Relaxed structures from a DFT study of Ga on Sr's site in SrBi2Ta2O9 (Cmc21)

They can include metastable forms and reference structures, such as a clean host or a free molecule. Learned potentials proposed many of the starting structures, and made any amorphous part.

A periodic cell (Bi36GaO162Sr17Ta36, charge +1), relaxed in r2SCAN:
252
Lattice="12.5713 8.3291 0 12.5713 -8.3291 0 0 0 -16.6749" pbc="T T T"
Bi 7.529 -1.204 -16.298
Bi 17.613 -1.203 -16.297
Bi 5.004 1.568 -16.288
Bi 20.138 1.568 -16.285
Bi 7.524 4.332 -16.296
Bi 17.618 4.332 -16.297
O 10.419 -2.689 -15.556
O 14.724 -2.689 -15.556
O 2.233 0.09 -15.483
O 22.905 0.089 -15.482
O 10.482 2.877 -15.522
O 14.658 2.877 -15.521
O 10.856 0.065 -15.373
O 14.285 0.064 -15.373
O 10.982 5.678 -15.439
O 14.157 5.678 -15.439
O 10.869 -5.425 -15.297
O 14.273 -5.425 -15.296
O 6.31 -2.678 -15.1
O 18.832 -2.679 -15.1
O 6.261 0.09 -15.085
O 18.881 0.089 -15.084
O 6.274 2.888 -15.106
O 18.867 2.889 -15.106
O 8.66 4.609 -14.167
O 16.48 4.61 -14.168
O 12.57 -1.651 -14.107
O 8.623 -1.004 -14.075
O 16.519 -1.004 -14.074
O 3.938 1.822 -14.082
O 21.204 1.826 -14.083
O 12.57 3.93 -14.083
O 12.569 -7.153 -13.985
Ta 10.497 -6.915 -14.025
Ta 14.646 -6.915 -14.026
Ta 10.466 -1.38 -13.995
Ta 14.676 -1.379 -13.995
Sr 12.571 1.404 -13.986
Ta 10.501 4.212 -14.023
Ta 14.639 4.213 -14.023
Sr 12.57 7.017 -13.966
Sr 12.571 -4.172 -13.906
Bi 7.569 -4.358 -13.506
Bi 17.574 -4.357 -13.507
Bi 5.035 -1.557 -13.539
Bi 20.107 -1.558 -13.537
Bi 7.542 1.207 -13.516
Bi 17.6 1.207 -13.514
O 10.457 -2.863 -12.739
O 14.684 -2.863 -12.738
O 2.117 -0.065 -12.718
O 23.022 -0.066 -12.719
O 10.45 2.736 -12.742
O 14.691 2.737 -12.741
O 10.846 -5.61 -12.556
O 14.295 -5.61 -12.556
O 10.886 -0.056 -12.613
O 14.256 -0.056 -12.614
O 10.884 5.526 -12.627
O 14.256 5.527 -12.627
O 6.292 -2.861 -12.316
O 18.849 -2.862 -12.316
O 6.273 -0.087 -12.312
O 18.869 -0.086 -12.31
O 6.299 2.686 -12.321
O 18.843 2.686 -12.32
O 8.605 -4.528 -11.282
O 16.537 -4.528 -11.282
O 12.571 -3.919 -11.265
O 3.948 -1.781 -11.307
O 21.193 -1.782 -11.306
O 8.633 1.004 -11.346
O 16.508 1.003 -11.346
O 12.571 1.651 -11.313
O 12.569 7.194 -11.266
Sr 12.571 -6.936 -11.192
Ta 10.46 -4.184 -11.209
Ta 14.682 -4.184 -11.209
Ta 2.106 -1.38 -11.228
Sr 12.571 -1.401 -11.179
Ta 23.035 -1.38 -11.228
Ta 10.476 1.385 -11.236
Ta 14.664 1.386 -11.237
Sr 12.57 4.181 -11.203
Bi 7.536 -1.222 -10.762
Bi 17.605 -1.222 -10.76
Bi 7.55 4.357 -10.755
Bi 17.592 4.356 -10.755
Bi 5.04 1.568 -10.736
Bi 20.102 1.567 -10.735
O 10.455 -2.667 -9.956
O 14.686 -2.667 -9.956
O 10.443 2.859 -9.952
O 14.699 2.858 -9.95
O 2.124 0.091 -9.941
O 23.015 0.092 -9.941
O 10.857 -5.47 -9.785
O 14.284 -5.471 -9.786
O 10.867 0.077 -9.825
O 14.274 0.077 -9.825
O 10.868 5.609 -9.831
O 14.273 5.609 -9.832
O 6.302 -2.688 -9.543
O 18.84 -2.688 -9.543
O 6.285 0.089 -9.544
O 18.857 0.089 -9.543
O 6.313 2.869 -9.54
O 18.829 2.869 -9.539
O 12.57 -7.168 -8.507
O 12.571 -1.611 -8.506
O 8.621 -0.992 -8.514
O 16.521 -0.993 -8.516
O 3.956 1.774 -8.509
O 21.186 1.775 -8.507
O 12.571 3.924 -8.524
Ta 10.472 4.172 -8.455
Ta 14.669 4.173 -8.455
O 8.629 4.567 -8.522
O 16.512 4.568 -8.521
Ta 10.464 -6.922 -8.434
Ta 14.677 -6.922 -8.435
Sr 12.571 -4.15 -8.401
Ta 10.471 -1.368 -8.441
Ta 14.67 -1.367 -8.441
Sr 12.571 1.397 -8.399
Sr 12.571 6.962 -8.447
Bi 7.526 -4.328 -7.989
Bi 17.616 -4.327 -7.99
Bi 5.03 -1.561 -7.969
Bi 20.111 -1.56 -7.969
Bi 7.57 1.196 -7.982
Bi 17.572 1.197 -7.98
O 10.472 -2.872 -7.177
O 14.67 -2.871 -7.176
O 2.097 -0.087 -7.175
O 23.043 -0.087 -7.176
O 10.475 2.71 -7.155
O 14.666 2.711 -7.154
O 10.873 -5.631 -7.002
O 14.269 -5.631 -7.002
O 10.87 -0.05 -7.035
O 14.272 -0.05 -7.035
O 10.895 5.507 -7.047
O 14.246 5.507 -7.047
O 6.295 -2.865 -6.769
O 18.847 -2.865 -6.769
O 6.269 -0.06 -6.756
O 18.873 -0.061 -6.756
O 6.327 2.702 -6.774
O 18.815 2.702 -6.773
O 8.62 -4.547 -5.758
O 16.522 -4.548 -5.758
O 3.951 -1.764 -5.78
O 21.19 -1.764 -5.78
O 8.62 1.011 -5.759
O 16.522 1.012 -5.759
Ta 10.461 -4.176 -5.663
Ta 14.681 -4.175 -5.663
O 12.571 -3.955 -5.692
O 12.571 1.621 -5.692
Ta 10.468 6.906 -5.697
Ta 14.673 6.906 -5.697
O 12.57 7.199 -5.674
Sr 12.572 -6.947 -5.625
Sr 12.571 -1.398 -5.625
Ta 10.467 1.377 -5.639
Ta 14.674 1.378 -5.64
Sr 12.571 4.136 -5.636
Bi 5.101 1.571 -5.261
Bi 20.041 1.571 -5.259
Bi 7.558 -1.208 -5.169
Bi 17.584 -1.207 -5.167
Bi 7.548 4.35 -5.192
Bi 17.594 4.349 -5.191
O 10.466 -2.677 -4.421
O 14.677 -2.678 -4.421
O 2.163 0.123 -4.428
O 22.977 0.123 -4.428
O 10.443 2.871 -4.371
O 14.698 2.87 -4.37
O 10.837 5.619 -4.266
O 14.305 5.619 -4.266
O 10.85 -5.479 -4.181
O 14.293 -5.479 -4.179
O 10.849 0.054 -4.246
O 14.295 0.054 -4.246
O 6.285 -2.668 -3.996
O 18.857 -2.669 -3.996
O 6.275 0.093 -3.979
O 18.866 0.095 -3.978
O 6.322 2.868 -3.995
O 18.82 2.869 -3.995
O 8.611 -1.055 -2.984
O 16.532 -1.056 -2.982
O 12.571 3.947 -2.968
O 12.57 -7.325 -2.898
Sr 12.572 -4.143 -2.871
O 12.571 -1.622 -2.938
Ta 10.46 -1.408 -2.872
Ta 14.683 -1.408 -2.871
Ta 2.218 1.353 -2.94
Sr 12.572 1.383 -2.85
Ta 22.925 1.353 -2.94
O 3.995 1.825 -2.882
O 21.148 1.829 -2.884
Ta 10.472 4.193 -2.859
Ta 14.671 4.193 -2.859
O 8.628 4.568 -2.924
O 16.514 4.567 -2.925
Sr 12.572 6.879 -2.915
Bi 7.556 -4.325 -2.398
Bi 17.588 -4.324 -2.4
Bi 5.064 -1.55 -2.423
Bi 20.08 -1.552 -2.42
Bi 7.526 1.246 -2.393
Bi 17.617 1.245 -2.391
O 10.469 -2.983 -1.694
O 14.673 -2.983 -1.693
O 2.307 -0.161 -1.709
O 22.833 -0.16 -1.709
O 10.483 2.701 -1.605
O 14.659 2.701 -1.604
O 10.825 -0.096 -1.465
O 14.318 -0.096 -1.464
O 10.939 5.537 -1.462
O 14.203 5.536 -1.461
O 11.096 -5.893 -1.315
O 14.046 -5.894 -1.315
O 6.324 -2.843 -1.187
O 18.818 -2.844 -1.187
O 6.272 -0.074 -1.199
O 18.871 -0.074 -1.197
O 6.294 2.701 -1.205
O 18.849 2.702 -1.204
Ga 12.571 -7.081 -0.964
O 8.708 -4.645 -0.314
O 16.434 -4.646 -0.314
O 12.57 7.819 -0.321
O 12.571 -3.87 -0.201
O 8.607 1.05 -0.189
O 16.535 1.049 -0.186
O 12.571 1.58 -0.188
Ta 10.537 -4.204 -0.071
Ta 14.605 -4.204 -0.07
O 3.974 -1.766 -0.136
O 21.167 -1.767 -0.143
Sr 12.571 -1.359 -0.064
Ta 2.177 -1.343 -0.115
Ta 22.965 -1.342 -0.116
Ta 10.457 1.374 -0.096
Ta 14.684 1.374 -0.096
Sr 12.57 4.106 -0.095

A periodic cell (Bi36GaO162Sr17Ta36, charge -1), relaxed in r2SCAN:
252
Lattice="12.5713 8.3291 0 12.5713 -8.3291 0 0 0 -16.6749" pbc="T T T"
Bi 7.54 -1.21 -16.304
Bi 17.601 -1.211 -16.303
Bi 5.02 1.572 -16.29
Bi 20.12 1.572 -16.291
Bi 7.546 4.349 -16.304
Bi 17.595 4.349 -16.304
O 10.452 -2.686 -15.527
O 14.689 -2.685 -15.528
O 2.173 0.046 -15.483
O 22.97 0.045 -15.482
O 10.45 2.855 -15.52
O 14.691 2.856 -15.521
O 10.842 -5.474 -15.369
O 14.301 -5.473 -15.368
O 10.876 0.059 -15.398
O 14.265 0.06 -15.398
O 10.864 5.599 -15.399
O 14.278 5.599 -15.399
O 6.295 -2.679 -15.109
O 18.846 -2.679 -15.109
O 6.269 0.095 -15.106
O 18.872 0.094 -15.106
O 6.298 2.871 -15.103
O 18.844 2.871 -15.104
O 12.571 -1.636 -14.082
O 8.621 -0.997 -14.11
O 16.52 -0.998 -14.11
O 3.95 1.78 -14.091
O 21.192 1.78 -14.092
O 12.571 3.919 -14.082
O 8.617 4.549 -14.103
O 16.524 4.548 -14.102
O 12.571 -7.182 -14.028
Ta 10.476 -6.926 -14.017
Ta 14.665 -6.926 -14.017
Sr 12.57 -4.163 -13.99
Ta 10.47 -1.377 -14.018
Ta 14.671 -1.377 -14.018
Sr 12.57 1.401 -13.988
Ta 10.469 4.184 -14.015
Ta 14.672 4.185 -14.015
Sr 12.571 6.959 -14.001
Bi 7.544 -4.343 -13.524
Bi 17.596 -4.344 -13.523
Bi 5.027 -1.563 -13.523
Bi 20.114 -1.563 -13.523
Bi 7.54 1.213 -13.524
Bi 17.601 1.213 -13.524
O 10.451 -2.857 -12.744
O 14.69 -2.857 -12.745
O 2.121 -0.074 -12.73
O 23.021 -0.074 -12.729
O 10.455 2.696 -12.743
O 14.686 2.696 -12.744
O 10.867 -5.607 -12.609
O 14.275 -5.608 -12.609
O 10.874 -0.055 -12.621
O 14.267 -0.056 -12.621
O 10.875 5.501 -12.621
O 14.266 5.5 -12.621
O 6.3 -2.866 -12.328
O 18.841 -2.866 -12.328
O 6.269 -0.09 -12.328
O 18.872 -0.09 -12.328
O 6.3 2.686 -12.327
O 18.841 2.686 -12.327
O 8.619 -4.546 -11.326
O 16.523 -4.546 -11.325
O 12.571 -3.917 -11.305
O 3.948 -1.778 -11.329
O 21.194 -1.778 -11.329
O 8.621 1.003 -11.333
O 16.52 1.003 -11.333
O 12.571 1.633 -11.306
O 12.571 7.185 -11.303
Sr 12.571 -6.949 -11.214
Ta 10.469 -4.178 -11.234
Ta 14.672 -4.178 -11.234
Sr 12.57 -1.396 -11.212
Ta 10.471 1.377 -11.236
Ta 14.671 1.378 -11.236
Sr 12.571 4.156 -11.211
Ta 10.471 6.933 -11.234
Ta 14.67 6.933 -11.234
Bi 7.54 -1.209 -10.743
Bi 17.602 -1.209 -10.743
Bi 5.029 1.568 -10.745
Bi 20.113 1.568 -10.745
Bi 7.54 4.344 -10.745
Bi 17.601 4.344 -10.745
O 10.456 -2.695 -9.963
O 14.685 -2.695 -9.964
O 2.115 0.079 -9.96
O 23.026 0.078 -9.96
O 10.455 2.855 -9.964
O 14.686 2.856 -9.965
O 10.875 -5.497 -9.839
O 14.267 -5.496 -9.839
O 10.875 0.055 -9.843
O 14.266 0.055 -9.842
O 10.876 5.606 -9.842
O 14.266 5.606 -9.841
O 6.269 0.095 -9.55
O 18.872 0.095 -9.55
O 6.299 -2.682 -9.55
O 18.842 -2.682 -9.55
O 6.299 2.87 -9.549
O 18.842 2.87 -9.55
O 8.622 -1.001 -8.554
O 16.519 -1.001 -8.554
O 3.947 1.775 -8.554
O 21.194 1.775 -8.554
O 8.622 4.55 -8.553
O 16.52 4.549 -8.553
O 12.571 -7.185 -8.526
Ta 10.471 -6.926 -8.453
Ta 14.67 -6.926 -8.453
O 12.571 -1.631 -8.527
Ta 10.471 -1.374 -8.453
Ta 14.67 -1.374 -8.453
O 12.571 3.917 -8.527
Ta 10.472 4.181 -8.452
Ta 14.67 4.181 -8.452
Sr 12.571 -4.15 -8.431
Sr 12.571 1.399 -8.432
Sr 12.571 6.951 -8.429
Bi 7.542 -4.341 -7.962
Bi 17.599 -4.342 -7.962
Bi 5.027 -1.566 -7.961
Bi 20.114 -1.566 -7.961
Bi 7.535 1.214 -7.96
Bi 17.606 1.214 -7.959
O 10.455 -2.855 -7.186
O 14.686 -2.855 -7.186
O 2.116 -0.084 -7.191
O 23.025 -0.083 -7.19
O 10.454 2.694 -7.188
O 14.687 2.694 -7.188
O 10.874 -5.605 -7.065
O 14.267 -5.605 -7.064
O 10.875 -0.055 -7.062
O 14.266 -0.055 -7.062
O 10.875 5.496 -7.062
O 14.266 5.496 -7.062
O 6.3 -2.87 -6.771
O 18.841 -2.87 -6.771
O 6.268 -0.097 -6.771
O 18.873 -0.097 -6.771
O 6.295 2.683 -6.768
O 18.846 2.683 -6.768
O 8.622 -4.547 -5.776
O 16.519 -4.547 -5.776
O 3.946 -1.781 -5.778
O 21.195 -1.781 -5.778
O 8.621 1.004 -5.774
O 16.52 1.003 -5.774
Sr 12.571 -6.949 -5.652
Ta 10.473 -4.178 -5.668
Ta 14.669 -4.178 -5.668
O 12.571 -3.915 -5.75
Ta 2.099 -1.391 -5.667
Ta 10.471 1.378 -5.673
Ta 14.671 1.378 -5.673
O 12.571 1.635 -5.75
Ta 10.471 6.937 -5.667
O 12.571 7.186 -5.749
Sr 12.571 -1.395 -5.649
Sr 12.571 4.159 -5.649
Bi 7.536 -1.21 -5.181
Bi 17.605 -1.21 -5.181
Bi 5.011 1.566 -5.171
Bi 20.13 1.566 -5.171
Bi 7.535 4.339 -5.18
Bi 17.606 4.338 -5.18
O 10.452 -2.694 -4.404
O 14.689 -2.693 -4.405
O 2.128 0.088 -4.419
O 23.013 0.087 -4.418
O 10.454 2.858 -4.409
O 14.687 2.858 -4.409
O 10.871 -5.497 -4.291
O 14.27 -5.497 -4.291
O 10.876 0.057 -4.284
O 14.265 0.057 -4.283
O 10.877 5.611 -4.28
O 14.265 5.611 -4.279
O 6.3 -2.682 -3.991
O 18.841 -2.682 -3.99
O 6.265 0.096 -3.99
O 18.876 0.096 -3.99
O 6.29 2.869 -3.985
O 18.851 2.869 -3.985
O 12.57 -7.184 -3.042
O 12.571 -1.635 -2.968
O 8.622 -0.995 -2.995
O 16.519 -0.995 -2.995
O 3.934 1.772 -3.009
O 21.208 1.772 -3.01
O 12.571 3.914 -2.973
O 8.62 4.547 -2.997
O 16.521 4.547 -2.997
Ta 10.494 -6.927 -2.873
Ta 14.647 -6.927 -2.873
Sr 12.57 -4.161 -2.861
Ta 10.47 -1.375 -2.889
Ta 14.671 -1.375 -2.889
Sr 12.571 1.4 -2.874
Ta 10.473 4.183 -2.891
Ta 14.669 4.183 -2.891
Sr 12.571 6.961 -2.852
Bi 7.557 -4.347 -2.395
Bi 17.584 -4.348 -2.394
Bi 5.017 -1.572 -2.397
Bi 20.124 -1.572 -2.397
Bi 7.531 1.21 -2.405
Bi 17.61 1.21 -2.405
O 2.145 -0.118 -1.659
O 22.996 -0.117 -1.658
O 10.449 -2.839 -1.616
O 14.692 -2.84 -1.617
O 10.451 2.692 -1.63
O 14.69 2.691 -1.631
O 10.837 -5.568 -1.537
O 14.304 -5.568 -1.536
O 10.878 -0.049 -1.505
O 14.263 -0.049 -1.505
O 10.872 5.485 -1.502
O 14.27 5.484 -1.502
O 6.301 -2.873 -1.21
O 18.84 -2.873 -1.21
O 6.264 -0.097 -1.209
O 18.877 -0.097 -1.208
O 6.289 2.679 -1.209
O 18.852 2.678 -1.209
O 8.624 -4.547 -0.21
O 16.517 -4.547 -0.21
O 12.571 -3.896 -0.184
O 3.935 -1.8 -0.228
O 21.207 -1.8 -0.227
O 8.622 1.001 -0.214
O 16.519 1.001 -0.215
O 12.571 1.639 -0.186
O 12.571 7.113 -0.174
Ta 10.483 -4.19 -0.112
Ta 14.657 -4.19 -0.112
Ta 2.085 -1.38 -0.114
Sr 12.571 -1.392 -0.092
Ta 10.47 1.379 -0.117
Ta 14.671 1.38 -0.117
Sr 12.571 4.168 -0.088
Ta 10.485 6.948 -0.114
Ga 12.569 -6.943 -0.019

A periodic cell (Bi36GaO162Sr17Ta36, atomic moments summing to 0.7 μB), relaxed in r2SCAN:
252
Lattice="12.5713 8.3291 0 12.5713 -8.3291 0 0 0 -16.6749" pbc="T T T"
Ga 12.409 -7.394 -16.273
Bi 7.566 -1.221 -16.304
Bi 17.58 -1.229 -16.307
Bi 5.071 1.537 -16.331
Bi 20.067 1.532 -16.346
Bi 7.516 4.331 -16.303
Bi 17.626 4.335 -16.313
O 10.445 -2.665 -15.557
O 14.697 -2.669 -15.55
O 23.027 0.188 -15.617
O 2.289 0.099 -15.52
O 10.465 2.881 -15.533
O 14.682 2.866 -15.522
O 10.875 0.073 -15.39
O 14.269 0.068 -15.395
O 14.271 5.633 -15.404
O 10.881 5.657 -15.391
O 10.753 -5.439 -15.313
O 14.419 -5.442 -15.317
O 6.326 -2.697 -15.11
O 18.817 -2.696 -15.108
O 6.288 0.082 -15.114
O 18.853 0.082 -15.122
O 6.305 2.858 -15.112
O 18.848 2.853 -15.113
O 12.597 -7.227 -14.344
O 12.572 -1.639 -14.093
O 8.626 -1.004 -14.113
O 16.521 -1.004 -14.118
O 12.572 3.943 -14.089
O 8.626 4.559 -14.128
O 16.527 4.555 -14.129
Sr 12.582 -4.181 -14.01
Ta 10.476 -1.39 -14.027
Ta 14.673 -1.39 -14.029
Ta 2.192 1.406 -14.004
Sr 12.575 1.401 -13.985
Ta 22.96 1.413 -13.981
O 4.023 1.725 -13.97
O 21.132 1.681 -13.987
Ta 10.469 4.176 -14.01
Ta 14.684 4.18 -14.015
Sr 12.586 6.905 -13.938
Bi 7.528 -4.331 -13.518
Bi 17.609 -4.342 -13.512
Bi 5.05 -1.554 -13.532
Bi 20.097 -1.559 -13.529
Bi 7.559 1.209 -13.516
Bi 17.593 1.212 -13.525
O 10.461 -2.888 -12.772
O 14.686 -2.878 -12.763
O 23.117 -0.11 -12.79
O 10.45 2.692 -12.756
O 2.03 -0.079 -12.745
O 14.691 2.702 -12.746
O 10.933 -5.66 -12.611
O 14.22 -5.647 -12.613
O 10.872 -0.066 -12.617
O 14.274 -0.06 -12.623
O 10.87 5.483 -12.604
O 14.286 5.493 -12.611
O 6.309 -2.87 -12.334
O 18.84 -2.869 -12.327
O 6.282 -0.089 -12.329
O 18.865 -0.088 -12.334
O 6.33 2.697 -12.317
O 18.823 2.696 -12.321
O 8.648 -4.578 -11.363
O 16.506 -4.571 -11.357
O 3.96 -1.737 -11.356
O 21.194 -1.736 -11.357
O 12.571 -3.912 -11.314
O 8.626 1.006 -11.334
O 16.522 1.008 -11.333
O 12.571 1.635 -11.319
O 12.574 7.152 -11.265
Sr 12.586 -6.979 -11.168
Ta 10.489 -4.173 -11.231
Ta 14.66 -4.182 -11.239
Sr 12.577 -1.39 -11.217
Ta 10.478 1.371 -11.233
Ta 14.672 1.372 -11.236
Sr 12.579 4.157 -11.193
Ta 10.474 6.924 -11.223
Ta 14.683 6.928 -11.223
Bi 5.043 1.564 -10.759
Bi 20.108 1.564 -10.758
Bi 7.552 -1.204 -10.73
Bi 17.598 -1.206 -10.734
Bi 7.539 4.339 -10.737
Bi 17.609 4.338 -10.735
O 10.446 -2.692 -9.98
O 14.688 -2.7 -9.973
O 2.128 0.091 -9.97
O 23.023 0.109 -9.998
O 10.464 2.86 -9.966
O 14.68 2.852 -9.958
O 10.887 -5.487 -9.834
O 14.266 -5.494 -9.835
O 10.88 0.06 -9.837
O 14.266 0.056 -9.842
O 10.847 5.619 -9.826
O 14.3 5.61 -9.832
O 6.3 2.877 -9.552
O 18.849 2.877 -9.554
O 6.304 -2.676 -9.549
O 18.845 -2.675 -9.548
O 6.278 0.103 -9.547
O 18.869 0.103 -9.549
O 8.63 -0.999 -8.557
O 16.517 -1.003 -8.557
O 21.197 1.778 -8.555
O 12.575 -7.194 -8.525
Ta 10.472 -6.927 -8.452
O 12.569 -1.631 -8.532
O 3.956 1.779 -8.55
O 12.573 3.932 -8.528
O 8.617 4.54 -8.537
O 16.533 4.533 -8.543
Ta 14.682 -6.926 -8.447
Sr 12.578 -4.154 -8.416
Ta 10.477 -1.376 -8.446
Ta 14.67 -1.376 -8.448
Sr 12.576 1.405 -8.426
Ta 10.467 4.175 -8.438
Ta 14.682 4.176 -8.44
Sr 12.579 6.938 -8.416
Bi 7.553 -4.349 -7.96
Bi 17.596 -4.348 -7.96
Bi 5.034 -1.565 -7.952
Bi 20.116 -1.566 -7.953
Bi 7.535 1.22 -7.957
Bi 17.61 1.22 -7.96
O 10.455 -2.863 -7.194
O 14.686 -2.856 -7.187
O 2.128 -0.088 -7.195
O 23.022 -0.101 -7.215
O 10.454 2.69 -7.181
O 14.689 2.697 -7.174
O 10.875 -5.615 -7.056
O 14.273 -5.608 -7.058
O 10.873 -0.056 -7.051
O 14.272 -0.052 -7.056
O 14.28 5.492 -7.051
O 10.874 5.485 -7.045
O 6.307 -2.878 -6.766
O 18.842 -2.876 -6.766
O 6.282 -0.104 -6.77
O 18.862 -0.104 -6.771
O 6.298 2.688 -6.764
O 18.851 2.684 -6.769
O 8.628 -4.562 -5.768
O 16.521 -4.553 -5.769
O 12.572 -3.912 -5.75
O 3.954 -1.778 -5.77
O 21.197 -1.775 -5.771
O 8.625 1.008 -5.757
O 16.521 1.009 -5.753
O 12.576 7.187 -5.752
Ta 10.481 -4.182 -5.659
Ta 14.669 -4.182 -5.657
Ta 2.109 -1.382 -5.66
Ta 23.044 -1.383 -5.664
Ta 10.475 1.377 -5.663
Ta 14.67 1.382 -5.657
O 12.57 1.648 -5.739
Sr 12.577 -6.947 -5.645
Sr 12.575 -1.394 -5.638
Sr 12.578 4.174 -5.64
Bi 7.549 -1.2 -5.189
Bi 17.591 -1.199 -5.198
Bi 20.151 1.579 -5.153
Bi 7.528 4.33 -5.2
Bi 17.619 4.332 -5.195
Bi 4.998 1.58 -5.144
O 10.445 -2.675 -4.418
O 14.697 -2.679 -4.412
O 2.135 0.101 -4.422
O 23.019 0.114 -4.441
O 10.451 2.879 -4.396
O 14.685 2.871 -4.385
O 10.883 -5.48 -4.272
O 14.267 -5.484 -4.277
O 10.88 0.071 -4.272
O 14.262 0.066 -4.276
O 10.881 5.638 -4.257
O 14.268 5.628 -4.263
O 6.305 -2.677 -4.004
O 18.845 -2.669 -4.009
O 6.27 0.087 -3.977
O 18.877 0.081 -3.978
O 6.298 2.871 -3.983
O 18.852 2.866 -3.987
O 12.579 -7.194 -3.038
O 12.572 -1.631 -2.971
O 8.626 -0.99 -2.982
O 16.519 -0.988 -2.986
O 3.93 1.789 -3.011
O 21.22 1.775 -3.011
O 12.568 3.945 -2.953
O 8.635 4.581 -2.967
O 16.515 4.571 -2.965
Ta 10.511 -6.935 -2.855
Ta 10.476 -1.383 -2.883
Ta 14.67 -1.384 -2.882
Sr 12.575 1.409 -2.865
Ta 10.475 4.188 -2.895
Ta 14.669 4.202 -2.878
Ta 14.638 -6.931 -2.847
Sr 12.575 -4.169 -2.836
Sr 12.581 6.969 -2.838
Bi 20.068 -1.559 -2.466
Bi 7.588 -4.343 -2.389
Bi 17.556 -4.344 -2.382
Bi 5.06 -1.57 -2.441
Bi 7.552 1.211 -2.412
Bi 17.587 1.215 -2.419
O 2.195 -0.128 -1.667
O 22.983 -0.145 -1.687
O 10.473 -2.852 -1.627
O 14.676 -2.843 -1.621
O 10.461 2.718 -1.618
O 14.676 2.722 -1.61
O 10.853 -5.594 -1.512
O 14.295 -5.58 -1.521
O 10.879 -0.041 -1.503
O 14.264 -0.039 -1.506
O 10.906 5.526 -1.459
O 14.235 5.53 -1.471
O 6.327 -2.865 -1.222
O 18.83 -2.858 -1.22
O 6.272 -0.073 -1.2
O 18.867 -0.072 -1.209
O 6.292 2.681 -1.211
O 18.854 2.679 -1.219
O 8.626 -4.54 -0.259
O 16.523 -4.535 -0.263
O 4.001 -1.792 -0.188
O 8.627 1.012 -0.217
O 16.519 1.015 -0.226
O 12.571 1.638 -0.185
Ta 10.492 -4.213 -0.106
Ta 14.652 -4.218 -0.106
O 12.574 -3.912 -0.142
O 21.147 -1.736 -0.123
Ta 2.186 -1.378 -0.103
Sr 12.574 -1.4 -0.092
Ta 22.964 -1.412 -0.124
Ta 10.477 1.378 -0.115
Ta 14.67 1.377 -0.116
Sr 12.58 4.145 -0.076
O 12.602 7.396 -0.075

A periodic cell (Bi16GaO72Sr7Ta16, charge +1), relaxed in r2SCAN with forces of up to 0.23 eV/Å left:
112
Lattice="0 0 -11.1166 0 11.1055 -5.5583 12.5713 -2.7764 0" pbc="T T T"
O 1.606 8.403 -15.453
O 10.224 8.338 -15.432
O 6.322 8.406 -15.095
O 8.657 4.566 -14.153
Ta 10.497 4.192 -14.053
O 0.003 6.692 -14.052
Ta 2.087 6.97 -14.052
O 3.921 7.351 -14.135
Sr 0.004 9.723 -13.967
Bi 5.009 3.965 -13.53
Bi 7.54 6.755 -13.534
Bi 5.048 9.543 -13.546
O 10.449 2.633 -12.761
O 2.126 5.407 -12.762
O 10.416 8.263 -12.727
O 10.861 5.491 -12.636
O 1.711 8.267 -12.634
O 1.405 2.512 -12.504
O 6.299 2.698 -12.309
O 6.258 5.462 -12.315
O 6.315 8.243 -12.327
O 8.726 0.891 -11.368
O 3.837 3.649 -11.374
O 0 4.502 -11.334
O 8.607 6.542 -11.334
O 3.97 9.33 -11.335
O -0.001 9.937 -11.286
Ga 12.568 -1.114 -11.239
Ta 10.536 1.388 -11.245
Ta 2.033 4.164 -11.246
Ta 10.444 6.929 -11.243
Sr 0.001 6.991 -11.217
Ta 2.129 9.706 -11.244
Bi 7.516 4.346 -10.763
Bi 5.052 7.145 -10.758
Bi 7.564 -1.206 -10.743
Bi 5.007 1.567 -10.747
O 11.168 -0.166 -10.007
O 1.398 2.612 -10.005
O 10.408 8.39 -9.967
O 2.332 0.009 -9.876
O 10.454 2.707 -9.864
O 2.126 5.483 -9.867
O 10.842 5.561 -9.868
O 1.734 8.339 -9.869
O 6.267 2.897 -9.554
O 6.277 5.661 -9.552
O 6.28 0.1 -9.538
O 6.317 8.437 -9.546
O 8.705 -0.831 -8.609
O 3.864 1.934 -8.617
O 0.007 6.704 -8.568
Ta 10.514 -1.393 -8.479
Ta 2.051 1.385 -8.48
O 8.652 4.552 -8.481
O 3.925 7.336 -8.5
Sr 0.003 9.729 -8.486
O 12.568 -1.718 -8.391
Sr 0 4.197 -8.428
Ta 10.495 4.212 -8.403
Ta 2.083 6.988 -8.403
Bi 7.55 1.233 -7.981
Bi 5 4.002 -7.973
Bi 7.543 6.765 -7.984
Bi 5.055 9.555 -7.977
O 10.313 8.16 -7.266
O 2.149 -0.068 -7.172
O 10.874 -0.013 -7.105
O 10.514 2.745 -7.126
O 1.698 2.762 -7.105
O 2.076 5.518 -7.128
O 10.995 5.548 -7.043
O 1.59 8.32 -7.04
O 6.289 -0.088 -6.773
O 6.255 2.683 -6.766
O 6.277 5.474 -6.757
O 6.31 8.237 -6.773
O 8.621 1.019 -5.773
O 3.944 3.773 -5.764
O 8.632 6.533 -5.766
O 3.956 9.332 -5.767
Sr -0.001 1.375 -5.681
Ta 10.475 1.354 -5.673
Ta 2.095 4.131 -5.669
O 0.003 4.36 -5.716
Sr 0.003 6.854 -5.659
Ta 10.419 7.004 -5.674
O 12.562 8.013 -5.694
Ta 2.165 9.779 -5.675
Bi 7.547 -1.18 -5.198
Bi 5.019 1.575 -5.196
Bi 7.519 4.306 -5.21
Bi 5.074 7.085 -5.21
O 2.154 0.063 -4.41
O 10.487 2.842 -4.392
O 2.095 5.62 -4.391
O 10.862 0.048 -4.269
O 1.707 2.825 -4.261
O 10.977 5.628 -4.337
O 6.279 0.106 -3.984
O 6.278 2.868 -3.987
O 6.277 5.631 -3.995
O 12.567 -1.721 -3.112
Ta 10.509 -1.421 -2.889
O 8.69 -0.908 -2.937
Ta 2.057 1.356 -2.888
Sr 12.569 1.395 -2.912
O 3.881 1.85 -2.93
Bi 7.56 1.206 -2.412
O 2.241 -0.174 -1.709
O 11.158 -0.259 -1.388
O 6.295 -0.09 -1.213
